crystal & space group & system & method & calculated max. energy gap near EF [eV] & calculated E_gap (HOMO-LUMO) [eV] & measured \\
\hline
CdI2-type nickel dioxide & - & - & HSE03 & 2.149 & 2.149 & - \\
ordered Sn₀.₂Si₀.₈C & R3m & Sn_Si⁰ defect (site 3 of 4), periodic cell with 30 atoms & HSE06@PBE & 1.891 & 1.891 & - \\
zinc metastannate (ZnSnO₃) & C2/m & - & HSE06@PBE & 2.579 & 2.579 & ZnSnO3 (phase not stated): band gap 3.5 eV (1e+20 carriers per cm³) \\
mercury telluride (HgTe) & P3₂21 & Sb_Te defect, 8.33% Sb-doped, under +2.25% (0001) epitaxial strain & PBEsol & 0.269 & 0.000 & undoped HgTe (F-43m): band gap 0 eV (a semimetal, at an unstated temperature) \\